Simulation summary

| compound | space group | system | measured | functional | remark | result |
|---|---|---|---|---|---|---|
| C2 Cs2 Mg1 O6 | R-3m | - | - | DD-RSH-CAM | - | calculated electronic band gap 8.25 eV |
| H2 K1 Pd1 Rb1 | I4mm | - | - | PBEsol | - | V/N 21.4 Å³ per atom |
| Ag1 Cl2 Na1 | P-4m2 | - | - | PBEsol | - | ρ 3.092 g/cm³; average nearest-neighbor distance 2.582 angstrom; cell length a 4.403 angstrom; avg. NN distance at the Na site (4 neighbors) 2.662 angstrom |
| pyrite-type magnesium dioxide | - | biaxially strained by -3% in the (001) plane, cell otherwise fixed | MgO2 (Pa-3): optical gap = 4.41 eV (nanostructure, UV-Vis absorption) | GW (G₀W₀@HSE06) | - | calculated electronic band gap 8.68 eV |
| Mo1 Pt2 Ta1 | Pmmm | - | - | PBEsol | - | E_f -0.50 eV/atom |
| ordered Cd0.5Zn0.5Al1.5In0.5O4 | Cm | - | - | PBEsol | - | conduction-band effective mass 0.27 mₑ |
| Mo1 Si6 Ta2 | C222 | - | - | PBEsol | - | N(E) within ~0.2 eV of E_F 0.322 states/eV per atom; Voigt–Reuss–Hill shear modulus 153.4 GPa; E_VRH 367.8 GPa; Voigt-Reuss-Hill Poisson ratio ν_VRH 0.199; longitudinal acoustic velocity (polycrystalline average) 7.018 km/s; isotropic aggregate V_S 4.304 km/s |
| Mg6 Ni1 Pd4 Pt1 | I4/mmm | - | - | AM05 | - | N(E) within ~0.4 eV of E_F 0.316 states/eV per atom |
| RuRh4Al5 | P4/mmm | on the lattice of RuCo4Al5 | - | r²SCAN+rVV10 | - | calculated electronic band gap 0.00 eV |
| Cs1 H1 Te1 | P21/m | - | - | r2SCAN | - | frequency of the lowest Γ-point optical mode (negative values denote imaginary frequencies) 17.58 cm^-1; average electronic part of the relative permittivity 3.084; orientationally averaged refractive index in the long-wavelength limit 1.756 |
| ordered GaP0.25As0.5Sb0.25 | Amm2 | - | - | r²SCAN+rVV10 | - | E_f -0.35 eV/atom |
| C4 Si1 Ta2 Ti1 | P2/m | lattice parameters set to TiAlTa2C4 values | - | r2SCAN | - | average nearest-neighbor distance 2.153 angstrom; avg. NN distance at the Si site (6 neighbors) 2.115 angstrom |
| As3 Ga2 In2 N1 | R3m | - | - | r2SCAN | - | V/N 22.6 Å³ per atom |
| F2 Sr2 Te2 Zn1 | P-4m2 | - | - | r2SCAN | doubtful: two programs disagree under PBEsol | birefringence (n_e − n_o) -0.285 |
| ordered Ba0.5Sr0.5LaF5 | C2 | - | - | PBEsol | doubtful: the cell and its end members may not have kept one structure | excess enthalpy over a mechanical mixture of C2/c BaLaF5 and C2/c SrLaF5 2.264 meV/atom |
| cubic spinel cadmium indium oxide | - | -1% strain applied along the [001] axis | - | PBE0 | - | frequency of the lowest Γ-point optical mode (negative values denote imaginary frequencies) 87.96 cm^-1 |
| CeCoIrGe2 | I-4m2 | - | - | PBEsol | - | N(E) within ~0.2 eV of E_F 1.406 states/eV per atom; spin polarization P close to the Fermi level 36.88 %; maximum local spin moment 0.401 Bohr magnetons |
| NaLiSeO4 | I-4 | - | - | rSCAN | - | calculated smallest valence-to-conduction band gap at the same k-point 5.108 eV |
| BaSrH3Cl | C2/m | - | - | PBEsol | - | hole conductivity effective mass (directional harmonic mean) 0.314 mₑ; Voigt–Reuss–Hill shear modulus 21.93 GPa; E_VRH 55.07 GPa; Voigt-Reuss-Hill Poisson ratio ν_VRH 0.256; longitudinal acoustic velocity (polycrystalline average) 4.049 km/s |
| PtAg3 | Pm-3m | - | - | LDA | - | N(E) within ~0.4 eV of E_F 0.337 states/eV per atom |
| Hf1 La2 Mg1 O6 | R-3 | - | - | PBEsol | without LO-TO splitting | highest optical phonon frequency at Γ 707 cm^-1 |
| Al1 Co1 Mo1 Rh5 | Pmmm | - | - | PET-OMat-S (machine-learned potential) | - | bulk modulus K 220 GPa |
| Ag1 B1 Hg2 Se4 | I-4 | (001) biaxial strain, ε = +0.8% | - | PBEsol | - | frequency of the lowest Γ-point optical mode (negative values denote imaginary frequencies) 16.50 cm^-1 |
| Ag3 F1 Po1 | Pm-3m | - | - | LAK | - | N(E) within ~0.4 eV of E_F 0.128 states/eV per atom |
| rock-salt sodium bromide | - | - | volume = 26.64 Å³/atom (diffraction) | PBEsol | - | V/N 26.0 Å³ per atom |
| C1 Ge1 Si1 Sn1 | R3m | - | - | PBEsol | - | frequency of the lowest Γ-point optical mode (negative values denote imaginary frequencies) 86.69 cm^-1 |
| C54 titanium digermanide | - | - | - | HSE06 | - | frequency of the lowest Γ-point optical mode (negative values denote imaginary frequencies) 100.3 cm^-1 |
| Cs2PdO2 | Cmc21 | - | - | HSE06 | - | V/N 20.8 Å³ per atom |
| Sn2SeS3 | R-3m | +2.4% biaxial strain in the (0001) plane | - | PBEsol | doubtful | total (electronic + ionic) dielectric constant 15.0 |
| ordered Cs0.5Rb0.5AgS | P4mm | - | - | vdW-DF2 | - | E_f -0.76 eV/atom |
| GeSi3 | Pmma | +1% uniaxial strain along [100] | - | LDA | - | V/N 20.4 Å³ per atom |
| CuAlS2 | Pm | at 0.5 GPa | CuAlS2 (I-42d) at ambient pressure: band gap = 3.49 eV (300 K, optical) | rVV10 | - | calculated electronic band gap 1.18 eV |